Calculated properties

When S (P3121) is calculated with r²SCAN+D3(BJ) (remark: without LO-TO splitting), the highest-frequency Γ mode without LO–TO splitting is 483 cm⁻¹. As measured, S (orthorhombic (rhombic), Fddd) has a highest zone-centre phonon of 477 cm⁻¹ (100 K, Raman-active Ag internal mode, Raman scattering).
We ran DFT-PBE on NbHfN₂ (P6̄m2, No. 187) (remark: without LO-TO splitting) and found that its highest-frequency Γ mode without LO–TO splitting is 622 cm⁻¹.
When NiSc (Pm-3m) (-1.5% biaxial strain in the (001) plane) is calculated with DFT-PBEsol (remark: without LO-TO splitting), the highest-frequency Γ mode without LO–TO splitting is 207 cm⁻¹.
When GaInO₃ (R3c, No. 161) ([112̄0] axis strained uniaxially by -0.8%) is calculated with SevenNet-l3i5 (machine-learned potential) (remark: without LO-TO splitting), the highest-frequency Γ mode without LO–TO splitting is 607 cm⁻¹.
When hexagonal diamond Sn (P63/mmc) (-3% biaxial strain in the (11-20) plane) is calculated with DFT-PBEsol (remark: without LO-TO splitting), the highest-frequency Γ mode without LO–TO splitting is 193 cm⁻¹. Experimentally, Sn (β-Sn, I41/amd) has a highest zone-centre phonon of 126.6 cm⁻¹ (Γ5 mode, zero-pressure value of fit to pressure data, Raman spectroscopy).
We ran DFT-r2SCAN on TiNbRu2 (Fm-3m) (at 10 GPa) (remark: without LO-TO splitting) and found that its highest-frequency Γ mode without LO–TO splitting is 233 cm⁻¹.
When ZnCdSe₂ (Pmc2₁, No. 26) (in the CdZnS₂ lattice) is calculated with Stillinger-Weber (force field) (remark: without LO-TO splitting), the highest-frequency Γ mode without LO–TO splitting is 358 cm⁻¹.
When LaLuO3 (P63/mmc) is calculated with DFT-PBEsol (remark: without LO-TO splitting), the highest-frequency Γ mode without LO–TO splitting is 585 cm⁻¹.
When NaLi2Bi3S6 (C2/m) is calculated with DFT-PBE (remark: without LO-TO splitting), the highest-frequency Γ mode without LO–TO splitting is 252 cm⁻¹.
When tin dioxide (SnO₂) (P4₂/nmc, No. 137) is calculated with DFT-PBE (remark: without LO-TO splitting), the highest-frequency Γ mode without LO–TO splitting is 682 cm⁻¹. Measurements on SnO2 (P42/mnm) find a highest zone-centre phonon of 781 cm⁻¹ (Raman).
When sodium ferrate (Na₂FeO₄) (Cmcm, No. 63) (-2.4% biaxial strain in (001), no Poisson relaxation) is calculated with DFT-PBE (remark: without LO-TO splitting), the highest-frequency Γ mode without LO–TO splitting is 889 cm⁻¹.
We ran PET-OMat-S (machine-learned potential) on Ni₃Pt₂Ge₂Si₃ (P3m1, No. 156) (remark: without LO-TO splitting) and found that its highest-frequency Γ mode without LO–TO splitting is 341 cm⁻¹.
When HfSSe (P2/m, No. 10) ((100) plane strained biaxially by +0.75%) is calculated with PET-OMat-S+D3(BJ) (machine-learned potential) (remark: without LO-TO splitting), the highest-frequency Γ mode without LO–TO splitting is 312 cm⁻¹.
When Al₂CoRh (P4/mmm, No. 123) is calculated with DFT-PBE (remark: without LO-TO splitting), the highest-frequency Γ mode without LO–TO splitting is 365 cm⁻¹.
When MoWS₄ (P6̄m2, No. 187) ([0001] axis strained uniaxially by +1.5%) is calculated with rev-vdW-DF2 (remark: without LO-TO splitting), the highest-frequency Γ mode without LO–TO splitting is 459 cm⁻¹.
When an atomically thin sheet of tungsten ditelluride (WTe₂) (under an in-plane biaxial strain of +0.5%) is calculated with DFT-PBEsol (remark: without LO-TO splitting), the highest-frequency Γ mode without LO–TO splitting is 248 cm⁻¹.
We ran PET-OMAD-S (machine-learned potential) on Mo₃W₂HfN₆ (P3̄m1, No. 164) (remark: without LO-TO splitting) and found that its highest-frequency Γ mode without LO–TO splitting is 611 cm⁻¹.
We ran MACE-MPA-0 (machine-learned potential) on Zn₆HgO₇ (C2/m, No. 12) (remark: without LO-TO splitting) and found that its highest-frequency Γ mode without LO–TO splitting is 489 cm⁻¹.
When CSi₂O₆ (C2, No. 5) is calculated with DFT-PBEsol (remark: without LO-TO splitting), the highest-frequency Γ mode without LO–TO splitting is 1166 cm⁻¹.
When LiInO (P4/mmm, No. 123) (under 7.5 GPa) is calculated with PET-MAD-S 1.6 (machine-learned potential) (remark: without LO-TO splitting), the highest-frequency Γ mode without LO–TO splitting is 390 cm⁻¹.
When MnFe (Pm3̄m, No. 221) is calculated with MEAM (force field) (remark: without LO-TO splitting), the highest-frequency Γ mode without LO–TO splitting is 232 cm⁻¹.
When NbRuCa₂O₆ (I4/m, No. 87) is calculated with SevenNet-l3i5 (machine-learned potential) (remark: without LO-TO splitting), the highest-frequency Γ mode without LO–TO splitting is 752 cm⁻¹.
We ran vdW-DF-cx on K₅Cl₄I (R3̄m, No. 166) (remark: without LO-TO splitting) and found that its highest-frequency Γ mode without LO–TO splitting is 192 cm⁻¹.
When MoSSe (P6̄m2, No. 187) (+4.5% [112̄0]/[11̄00] shear strain) is calculated with PBE+D3(BJ) (remark: without LO-TO splitting), the highest-frequency Γ mode without LO–TO splitting is 455 cm⁻¹. Experiment gives MoSSe (P3m1) a highest zone-centre phonon of 442 cm⁻¹ (film, 1 layer, 10 K, Raman).